{"formula": "tetragonal BiLa4Sb", "sg": "I4mm", "case": "arsenic incorporated on the antimony sublattice (AsSb), substitution level 1/5", "xc": "PET-MAD-S 1.6 (machine-learned potential)", "ΔE_sub [eV]": -0.24}
{"formula": "La4Mg3Zn", "sg": "Im-3m", "xc": "r2SCAN meta-GGA", "bulk modulus B [GPa]": 37}
{"formula": "tetragonal RhLaGe3", "sg": "I4mm", "case": "(100) surface, d_slab = 4.4 Å", "xc": "LDA+SOC", "mean density of states in a window of roughly ±0.2 eV centred on EF [states/eV per atom]": 0.709}
{"formula": "monoclinic GaInS3", "sg": "C2/m", "case": "(110) surface, d_slab = 11.0 Å", "xc": "DFT (PBEsol)", "ionisation energy [eV]": 5.64}
{"formula": "β-tritin tetranitride", "sg": "P63/m", "xc": "PET-OMAD-S (machine-learned potential)", "mean atomic volume [A^3/atom]": 16.6}
{"formula": "zinc-blende CdTe", "sg": "F-43m", "xc": "SevenNet-l3i5 (machine-learned potential)", "mean atomic volume [A^3/atom]": 36.4, "observed": "volume 34.01 Å³/atom (diffraction)"}
{"formula": "BiScO3", "sg": "R3c", "xc": "DFT (PBEsol)", "lattice constant a [Å]": 5.716, "lattice parameter c [Å]": 14.30, "calculated density [g/cm³]": 7.438, "mean nearest-neighbor separation [Å]": 2.101, "average bond length from Sc to its 6 closest atoms [Å]": 2.113}
{"formula": "CuPt-ordered In2PAs", "sg": "R3m", "xc": "DFT (PBEsol)", "lattice constant a [Å]": 4.228, "lattice parameter c [Å]": 20.73}
{"formula": "zinc blende aluminum monophosphide", "case": "(110) surface, d_slab = 7.8 Å", "xc": "PBE0@PBE", "ionisation energy [eV]": 6.60}
{"formula": "Mg2GeHfO6", "sg": "R3", "case": "neutral Ge vacancy, 40-atom cell, from the pure elements", "xc": "r2SCAN meta-GGA", "energy of formation [eV]": 11.04}
{"formula": "hexagonal Cs6O2ICl", "sg": "P-6m2", "case": "(11-20) surface, d_slab = 16.2 Å", "xc": "DFT-LDA", "electron affinity (EA) [eV]": 1.41}
{"formula": "monoclinic YLa3O6", "sg": "Pm", "case": "neutral lanthanum vacancy (VLa) (site 1 of 3), supercell size: 30 atoms", "xc": "DFT (PBE)", "largest local spin magnetic moment μ_spin [Bohr magnetons]": 0.438}